First-principles data

We ran PBEsol on MnFeCo3Ni3 (No. 115) and found that its a is 3.510 Å and its c is 6.883 Å.

When Hg_Au (site 4 of 5) in Ag9Au5 (No. 156) (doped with 6.67% mercury) is calculated with PBEsol (remark: doubtful: differences from other cells or methods may come from unequal k-meshes, smearings or other settings), the a is 2.858 Å, the c is 33.36 Å, the average of the 12 shortest interatomic distances from the doping site is 2.919 Å and the volume change per atom is 0.289 %.

We ran PBEsol on Zn_Si in tetragonal diplatinum silicide (1 out of 8) and found that its a is 4.018 Å, its c is 5.682 Å, its average of the 8 shortest interatomic distances from the doping site is 2.513 Å and its volume change per atom is -0.067 %.

We ran LDA on ordered Ga0.75Al0.25N (No. 8) and found that its a is 11.54 Å, its cell length b is 3.133 Å, its c is 5.422 Å, its ρ_calc is 5.609 g/cm^3, its nearest-neighbor distance averaged over all atoms is 1.901 Å and its angle between the a and c axes of the conventional cell is 118.0 degrees.

When lautite (CuAsS) (Pnma) is calculated with PBEsol, the a is 11.25 Å, the cell length b is 3.755 Å, the c is 5.356 Å, the ρ_calc is 5.005 g/cm^3, the nearest-neighbor distance averaged over all atoms is 2.261 Å and the smallest interatomic separation is 2.252 Å. Experiment gives it a = 11.356, b = 3.754, c = 5.453 Å (diffraction, on the paper's own axes). Experiment gives CuAsS (lautite, Pna21) a density of 4.9 g/cm³ (measured).

When HfPdSi (No. 62) is calculated with PBE, the a is 6.605 Å, the cell length b is 3.883 Å and the c is 7.607 Å. Measurements on HfPdSi (Pnma) find a = 6.57, b = 3.874, c = 7.565 Å (diffraction, on the paper's own axes).

When Si_In in indium(III) nitride (No. 216) (1 out of 16) is calculated with PBEsol, the a is 4.941 Å, the average of the 4 shortest interatomic distances from the doping site is 1.800 Å and the volume change per atom is -2.855 %.

We ran PBEsol on disodium acetylide (No. 142) and found that its a is 6.703 Å, its c is 12.47 Å, its ρ_calc is 1.660 g/cm^3, its nearest-neighbor distance averaged over all atoms is 1.924 Å and its smallest interatomic separation is 1.261 Å. Experimentally, it has a = 6.756, c = 12.688 Å (tetragonal) and a density of 1.575 g/cm³ (tetragonal).